Simulation summary

HfZrSe4 (C2/m) | PBEsol | calculated energy gap: 0.3 eV
aluminium arsenide, (10-10)-oriented film, around 14 angstroms thick, outermost arsenic swapped out for nitrogen | HSE06 | calculated energy gap: 1.6 eV
MgK2Cl4 (I4/mmm), (100) face, t_film = 4.9 Å | HSE06@PBE | calculated energy gap: 6.0 eV
Ga3Pt2 (P-3m1), (0001) face, t_film = 15.7 Å | PBEsol | calculated energy gap: 0.0 eV
Zn2CdMgO4 (Pm) | HSE06@PBE | calculated energy gap: 2.3 eV
Pb2STe (R-3m), (11-20) surface, 4.4 Å film | LDA | calculated energy gap: 1.4 eV
Hf2PS2Cl (Pm) | optB86b-vdW | calculated energy gap: 0.2 eV
In3Ga2Al3N8 (Cm) | HSEsol | calculated energy gap: 2.1 eV
SnHfGeSiO8 (Pmmm) | PBEsol | calculated energy gap: 1.2 eV
SnCa6GeO2 (P4/mmm) | HSEsol | calculated energy gap: 0.4 eV
Pb3Se2Te (C2/c) | HSE06 | calculated energy gap: 1.0 eV
HfSeTe (P3m1), freestanding sheet, 2-layer slab | vdW-DF-C09 | calculated energy gap: 0.0 eV
Na3SbSeS3 (R3m) | r2SCAN | calculated energy gap: 2.2 eV
Al6AsP3Sb2 (C2) | PBE0 | calculated energy gap: 2.3 eV
Ga3AlAs4 (R3m) | HSE06+D3(BJ)-ATM | calculated energy gap: 1.6 eV [observed: Ga0.75Al0.25As (alloy, F-43m): band gap = 1.81 eV (film, 300 K, direct, reflectivity)]
Rb4GeS4 (P-43m) | PBE0@PBE | calculated energy gap: 4.1 eV
ZrHfCaBaO6 (I-4) | PBE0@PBE | calculated energy gap: 6.4 eV
elemental cadmium, (001)-oriented film, around 11 Å in thickness | PBE | calculated energy gap: 0.0 eV
TiHf2N3 (Immm) | PBEsol | calculated energy gap: 0.0 eV
boron nitride (F-43m) | HSE06@PBE | calculated energy gap: 5.8 eV [observed: band gap = 6.4 eV (zincblende, 300 K)]
CrZrN2 (P-6m2) | PBEsol | calculated energy gap: 0.0 eV
CrKSbAsS7 (P1) | PBE | calculated energy gap: 0.5 eV
Ir (Cmcm) | LDA | calculated energy gap: 0.0 eV [observed: Ir (Fm-3m): band gap = 0 eV (a metal, no gap)]
GaTi2Si, (010)-oriented film, thickness t ≈ 10 Å (ordered-cell indices), Cd substitution at the outermost Ga sites | PBEsol | calculated energy gap: 0.0 eV